Calculated properties

Ti3VC2N2 (R-3m)
functional: RPA@r2SCAN
E_form: -1.3 eV per atom

Nb6GaGe (niobium gallium germanide) (Pm-3)
functional: WC
remark: doubtful: it includes the strain energy of another functional's geometry
E_form: -0.3 eV per atom

cadmium titanate (Pmc21)
functional: r²SCAN
E_form: -2.6 eV per atom
measured: CdTiO3 (R-3): formation enthalpy -1231 kJ/mol (298 K, Barin's thermochemical tables)

NaBBr4 (Cmcm)
functional: PET-MAD-S 1.6 (machine-learned potential)
E_form: -1.1 eV per atom

TiMoPbC (titanium molybdenum lead carbide) (P63mc)
functional: PBEsol
E_form: -0.3 eV per atom

WMo2Ni intermetallic (R-3m)
functional: r²SCAN
E_form: 0.4 eV per atom

Hf2CoAl4 intermetallic (Cm)
functional: PET-OMat-S (machine-learned potential)
E_form: -0.3 eV per atom

Sc3Zr3VBi2 intermetallic (P-62m)
functional: PBEsol
E_form: -0.3 eV per atom

RbCo3O6 (rubidium cobalt oxide) (C2/m)
functional: BEEF-vdW
remark: doubtful: it includes the strain energy of another functional's geometry
E_form: -1.2 eV per atom

Tl2PbSe3 (C2/m)
functional: SOGGA
remark: doubtful: it includes the strain energy of another functional's geometry
E_form: -0.3 eV per atom

Co5Ni3Pt2 (Amm2)
functional: HSE06
remark: doubtful: it includes the strain energy of another functional's geometry
E_form: -0.2 eV per atom

Nb3VCr2Co2 intermetallic (Cmmm)
functional: r²SCAN
E_form: 0.1 eV per atom

TiRuFe2 (P4/mmm)
functional: revTPSS
remark: not the ground state; doubtful
E_form: -0.1 eV per atom

TiNi2Al5 intermetallic (Cm)
functional: AM05
remark: doubtful: it includes the strain energy of another functional's geometry
E_form: -0.3 eV per atom

Cs2TlBiCl6 (cesium thallium bismuth chloride) (Fm-3m)
functional: PET-OMAD-S+D3(BJ) (machine-learned potential)
E_form: -1.5 eV per atom

MgCdZn2Se4 (I-4m2)
functional: MACE-MPA-0 (machine-learned potential)
E_form: -0.6 eV per atom

Ag3Sn2Sb (silver tin antimonide) (P4/mmm)
functional: LDA
remark: doubtful: it includes the strain energy of another functional's geometry
E_form: 0.1 eV per atom

Ag2MnSO6 (R3)
functional: PBEsol
E_form: -0.9 eV per atom

Cd3S2Se (P-4m2)
functional: HSE06
E_form: -0.7 eV per atom

CO2 (Cc)
functional: LDA
E_form: -1.3 eV per atom

Al2TaC2 (aluminum tantalum carbide) (C2/c)
functional: PET-OMAD-S (machine-learned potential)
E_form: 0.0 eV per atom

NiLi8 intermetallic (I4/mmm)
functional: BEEF-vdW
E_form: 0.0 eV per atom

SrYLuF8 (strontium yttrium lutetium fluoride) (C2/c)
functional: r²SCAN
E_form: -4.4 eV per atom

Ni2CrTaO6 (R3)
functional: HSE06
remark: doubtful: it includes the strain energy of another functional's geometry
E_form: -2.2 eV per atom

TiVO4 (I-4m2)
functional: PBEsol
E_form: -2.8 eV per atom

B2 MoW (Pm-3m)
functional: PET-OMat-S (machine-learned potential)
E_form: 0.0 eV per atom

CdGa4S7 (cadmium gallium sulfide) (C2/c)
functional: MACE-MPA-0 (machine-learned potential)
E_form: -0.6 eV per atom

ScSnN2 (P4/mmm)
functional: PET-OMAD-S (machine-learned potential)
E_form: -0.8 eV per atom

W2TiSe4Te2 (P3m1)
functional: LDA
remark: doubtful: it includes the strain energy of another functional's geometry
E_form: -0.5 eV per atom

LaAg2Si2 (lanthanum silver silicide) (I4/mmm)
functional: HSE06
remark: doubtful: it includes the strain energy of another functional's geometry
E_form: -0.5 eV per atom

VMnCoGe (vanadium manganese cobalt germanide) (P4mm)
functional: MACE-MPA-0 (machine-learned potential)
E_form: -0.2 eV per atom

V2Se3SH2 (R3m)
functional: rev-vdW-DF2
E_form: -0.6 eV per atom